Ni<sub>8</sub>CuRhAl<sub>10</sub> (I4/mmm, tetragonal), biaxially strained by +3% in the (001) plane by r2SCAN => average volume per atom 12.3 Å3/atom
tetragonal C6H8FNTe2 (P41) by rVV10 => average volume per atom 11.5 Å3/atom
tetrapalladium sulfide (P-42<sub>1</sub>c, tetragonal) by SevenNet-l3i5 (machine-learned potential) => average volume per atom 15.3 Å3/atom
Sc<sub>2</sub>MnCuSn<sub>4</sub> (Amm2, orthorhombic) by SevenNet-l3i5 (machine-learned potential) => average volume per atom 21.0 Å3/atom
Ca2ScFe3O8 (Cm) by MACE-MPA-0 (machine-learned potential) => average volume per atom 11.4 Å3/atom
NaScS<sub>2</sub> (R-3m, rhombohedral), uniaxial [11-20] strain of +1.5% by PBEsol => average volume per atom 19.8 Å3/atom
Y<sub>2</sub>TeO<sub>6</sub> (I-42m, tetragonal) by rMS-RPBEl => average volume per atom 14.8 Å3/atom [observed: Y2TeO6 (P212121): volume 13.08 Å³/atom (293 K, diffraction)]
CsBiF<sub>4</sub> (C2, monoclinic) by PET-MAD-S 1.6 (machine-learned potential) => average volume per atom 20.3 Å3/atom
tungsten digermanide (I4/mmm, tetragonal) by SCAN+rVV10 => average volume per atom 14.7 Å3/atom
V<sub>4</sub>CuNi<sub>3</sub> (Fmm2, orthorhombic), biaxially strained by -1.5% in the (001) plane by PET-OMAD-S (machine-learned potential) => average volume per atom 11.4 Å3/atom
LaCuF<sub>6</sub> (R-3, rhombohedral) by PBEsol => average volume per atom 14.8 Å3/atom
C<sub>8</sub>H<sub>16</sub>N<sub>2</sub>O<sub>8</sub>S<sub>2</sub> (P-1, triclinic), uniaxial [001] strain of -1% by rVV10 => average volume per atom 9.0 Å3/atom [observed: unstrained C8H16N2O8S2 (P-1): volume 9.32 Å³/atom (295 K, diffraction)]
Pt<sub>5</sub>Pd<sub>3</sub> (R-3m, rhombohedral) by SevenNet-0 (machine-learned potential) => average volume per atom 15.6 Å3/atom
In3GaS4 (Cm), -1% biaxial strain in the (100) plane by r2SCAN+D3(BJ) => average volume per atom 24.8 Å3/atom
niobium(IV) oxide (I4<sub>1</sub>/amd, tetragonal), biaxially strained by -3% in the (001) plane by r2SCAN => average volume per atom 11.2 Å3/atom [observed: unstrained NbO2 (I41/a): volume 11.71 Å³/atom (diffraction)]
C8H4N2S2 (P21/c), at 2 GPa by r2SCAN+D3(BJ) => average volume per atom 10.4 Å3/atom [observed: C8H4N2S2 (P21/c) at ambient pressure: volume 11.69 Å³/atom (153 K, diffraction)]